At the r²SCAN level, GeSiO4 (P-421m) (remark: doubtful: it includes the strain energy of another functional's geometry) shows an energy of formation of -2.36 eV/atom. At the PBE level, Pd4Co2Si3 (Amm2) (spins ferromagnetic) shows an energy of formation of -0.54 eV/atom. According to LAK, the strontium manganese platinum oxide Sr$_{2}$MnPtO$_{6}$ (#123) (remark: doubtful: it includes the strain energy of another functional's geometry) has an energy of formation of -2.11 eV/atom. At the PBEsol level, SnSi$_{3}$O$_{8}$ (#71) shows an energy of formation of -2.40 eV/atom. At the PBEsol level, ZrSi$_{5}$C$_{4}$Ge$_{2}$ (#156) shows an energy of formation of 0.16 eV/atom. At the SevenNet-0 (machine-learned potential) level, the lanthanum copper oxide LaCuO$_{2}$ (#156) (remark: doubtful) shows an energy of formation of -2.01 eV/atom. At the LDA level, the zirconium telluride ZrTe$_{2}$ (#164) shows an energy of formation of -0.91 eV/atom. In experiments on it, the formation enthalpy is -294.1 kJ/mol (powder, 298.15 K, fluorine combustion calorimetry). According to PBE+U, the nickel silver fluoride Ni$_{2}$Ag$_{2}$F$_{7}$ (#12) has an energy of formation of -1.89 eV/atom. At the PBEsol level, the tin germanide SnGe (#119) (remark: doubtful: it includes the strain energy of another functional's geometry) shows an energy of formation of 0.11 eV/atom. According to SevenNet-l3i5 (machine-learned potential), TaNbAsP (Cm) has an energy of formation of -0.79 eV/atom. According to PBE, intermetallic Ru$_{3}$CoAl$_{6}$ (#156) (remark: doubtful: it includes the strain energy of another functional's geometry) has an energy of formation of -0.42 eV/atom. At the PBEsol level, Sn$_{2}$SiGe$_{3}$ (#156) shows an energy of formation of 0.13 eV/atom. At the revTPSS level, the lanthanum lead hafnium oxide La$_{2}$PbHfO$_{6}$ (#148) (remark: doubtful: it includes the strain energy of another functional's geometry) shows an energy of formation of -2.93 eV/atom. At the PBE level, intermetallic TiNb (#221) shows an energy of formation of 0.08 eV/atom. According to PBEsol, the magnesium zinc sulfide MgZnS$_{2}$ (#156) has an energy of formation of -1.11 eV/atom. According to PW91, Cd$_{6}$S$_{3}$SeTe$_{2}$ (#156) (remark: doubtful: it includes the strain energy of another functional's geometry) has an energy of formation of -0.55 eV/atom. According to PBE, the titanium platinum telluride TiPtTe$_{4}$ (#10) (remark: doubtful: it includes the strain energy of another functional's geometry) has an energy of formation of -0.50 eV/atom. According to PBE, GaMo$_{2}$C MAX phase has an energy of formation of -0.18 eV/atom. According to PET-MAD-S 1.6 (machine-learned potential), the hafnium scandium nitride HfScN$_{2}$ (#129) has an energy of formation of -2.12 eV/atom. At the LAK level, PdFeGaAl (P4mm) (remark: doubtful: it includes the strain energy of another functional's geometry) shows an energy of formation of -0.21 eV/atom. At the revTPSS level, AuBiH4 (Cmmm) (remark: doubtful: it includes the strain energy of another functional's geometry) shows an energy of formation of 0.58 eV/atom. According to LDA, the potassium tantalum niobium oxide K$_{3}$TaNb$_{2}$O$_{9}$ (#99) (remark: doubtful: it includes the strain energy of another functional's geometry) has an energy of formation of -2.95 eV/atom. At the PBE level, the magnesium tin oxide MgSnO$_{3}$ (#12) shows an energy of formation of -2.00 eV/atom. According to PET-OMAD-S (machine-learned potential), W$_{3}$TaCN$_{3}$ (#8) has an energy of formation of -0.17 eV/atom.